Simulation summary

Q: What does r2SCAN give for Ba2EuO3Br (P4/nmm)?
A: The magnetic moment at the Eu site is 5.89 μB.

Task: estimate the r2SCAN result for rhombohedral KBrF6 (R-3m).
Answer: incompressibility 21 GPa

Q: What does r²SCAN+rVV10 give for tetragonal Ba2Ga (I4/mmm)?
A: The ρλ along the worst axis is 51.7 ×10⁻¹⁶ Ω m² and the transport spin polarisation is -5 %.

Q: What does r2SCAN give for La3Au4Zn7 (C2/m)?
A: The orbital-resolved DOS at E_F for La 5d (eV⁻¹ per La atom) is 0.96, the orbital-resolved DOS at E_F for La 4f (eV⁻¹ per La atom) is 0.11, the orbital-resolved DOS at E_F for Au 5d (eV⁻¹ per Au atom) is 0.062 and the orbital-resolved DOS at E_F for Zn 3d (eV⁻¹ per Zn atom) is 0.007.

Task: estimate the r2SCAN result for tetragonal NdCuGa3 (I4mm).
Answer: optical dielectric constant (real part, 633 nm) 0.90 and dielectric loss factor ε″ at 633 nm wavelength 32

Task: estimate the r²SCAN with spin–orbit coupling result for K3Tl(SeO3)2 (P-3).
Answer: magnitude of the valence-band spin splitting 0.00 meV, valence-band linear Rashba/Dresselhaus spin-splitting coefficient 0.00 eV Å, spin splitting Δ_CB 0.00 meV and linear spin-splitting coefficient of the conduction band 0.00 eV Å

Task: estimate the r2SCAN result for Sr2La2MgTi3O12 (P1).
Answer: average atomic basin volume of strontium from Bader analysis 15.3 Å³, average atomic basin volume of lanthanum from Bader analysis 17.6 Å³, average atomic basin volume of magnesium from Bader analysis 4.3 Å³, average atomic basin volume of titanium from Bader analysis 6.7 Å³ and average atomic basin volume of oxygen from Bader analysis 12.6 Å³

Q: What does r2SCAN give for monoclinic Ti20Ge9Sb3 (Pm)?
A: The first-neighbor distance r(Ti–Ge) is 2.54 Å, the closest Ti–Ti contact distance is 2.56 Å and the first-neighbor distance r(Ti–Sb) is 2.66 Å.

Task: estimate the r2SCAN result for trigonal Ti4Pd3Zn2 (P-3m1).
Answer: hyperbolic bandwidth 0.00 eV and average interband ε₂ between 800 and 2500 nm 45

Q: What does r²SCAN+rVV10 give for NaYbSe2 (P63/mmc)?
A: The atomic volume is 24.9 Å^3/atom.
In experiments on NaYbSe2 (R-3m), the volume is 24.67 Å³/atom (298 K, diffraction).

Task: estimate the r2SCAN result for monoclinic AgCrTiS4 (Cm).
Answer: magnetization M 0.00 Bohr magnetons per atom

Q: What does r²SCAN+U shifted to the HSE06 gap give for Ca2TiNbO6 (P21/m)?
A: The refractive index in the long-wavelength limit is 2.36, the high-frequency dielectric constant is 5.57, the n at 589 nm is 2.41, the birefringence in the long-wavelength limit is 0.300, the refractive-index anisotropy at 589 nm is 0.961 and the E_onset (direct absorption, α = 1/μm) is 1.55 eV.

Task: estimate the r2SCAN result for rhombohedral Zn4Se3S (R3m).
Answer: energy separation ΔE to the next valence band 0.00 eV

Q: What does r2SCAN give for tetragonal Y2FeIrSi2 (P-4m2)?
A: The plasma frequency is 2.54 eV, the root-mean-square Fermi velocity is 3.26 ×10⁵ m/s, the bulk resistivity × electron mean free path is 26.2 ×10⁻¹⁶ Ω m², the minimum plasma frequency is 2.31 eV, the maximum plasma frequency is 2.66 eV and the resistivity × MFP along the best axis is 23.7 ×10⁻¹⁶ Ω m².

Q: What does r2SCAN give for monoclinic Ca2RhCu (P2_1/m)?
A: The lightness in the CIE L*a*b* color space is 75, the CIELAB red-green coordinate a* is 0.00, the CIELAB b* is 2 and the CIE 1976 a,b chroma is 2.

Task: estimate the r2SCAN result for hexagonal Sc3Ir2Zn3 (P-62m).
Answer: orbital-resolved DOS at E_F for Sc 3d (eV⁻¹ per Sc atom) 0.98, orbital-resolved DOS at E_F for Ir 5d (eV⁻¹ per Ir atom) 0.48 and orbital-resolved DOS at E_F for Zn 3d (eV⁻¹ per Zn atom) 0.012

Task: estimate the r2SCAN result for the 121Sb Mössbauer spectrum of AcCuSbH (P3m1).
Answer: Sb IS vs. InSb 2.01 mm/s, signed quadrupole coupling constant (QCC) of Sb 3.47 mm/s, V_zz(Sb) -7.91 ×10²¹ V/m² and η_Q(Sb) 0.00

Q: What does r²SCAN+rVV10 give for TiNbS4 (C2/m)?
A: The orbital-resolved DOS at E_F for Ti 3d (eV⁻¹ per Ti atom) is 0.67, the orbital-resolved DOS at E_F for Nb 4d (eV⁻¹ per Nb atom) is 0.96 and the orbital-resolved DOS at E_F for S 3p (eV⁻¹ per S atom) is 0.15.

Q: What does r²SCAN+rVV10 give for cubic HgIn2Bi (Fm-3m)?
A: The mean Bader charge on mercury atoms is -0.34 e, the mean Bader charge on indium atoms is 0.31 e and the mean Bader charge on bismuth atoms is -0.29 e.

Task: estimate the r²SCAN+rVV10 result for triclinic C4H12BN (P-1).
Answer: N 2p PDOS per atom integrated over occupied states 3.9 and occupied N 2p band centre relative to the VBM -5.96 eV

Task: estimate the r²SCAN+U shifted to the HSE06 gap result for orthorhombic BiMo2F11 (Ibam).
Answer: E_onset (direct absorption, α = 1/μm) 3.72 eV, calculated absorption edge offset above E_g 0.86 eV, E_onset (direct absorption, α = 10/μm) 5.04 eV, α_dir(589 nm) 0.00 per μm and η_max of an ideal 0.5 μm thick solar cell (direct transitions only) 1.5 %

Task: estimate the r2SCAN result for monoclinic FeNiPt3 (C2/c).
Answer: V_zz(Fe) -2.68 ×10²¹ V/m², η_Q(Fe) 0.17, V_zz(Ni) 2.15 ×10²¹ V/m², η_Q(Ni) 0.23, size of the Ni NMR quadrupolar coupling C_Q 8.43 MHz and highest zero-field quadrupole resonance frequency of the Ni nuclei 4.25 MHz

Q: What does r2SCAN give for Li2AgAl (F-43m)?
A: The first-neighbor distance r(Li–Ag) is 2.72 Å, the first-neighbor distance r(Li–Al) is 2.72 Å and the closest Li–Li contact distance is 2.72 Å.

Task: estimate the r2SCAN result for ZrAu6Ga (C2/m).
Answer: mean Bader charge on zirconium atoms 1.88 e, mean Bader charge on gold atoms -0.42 e and mean Bader charge on gallium atoms 0.66 e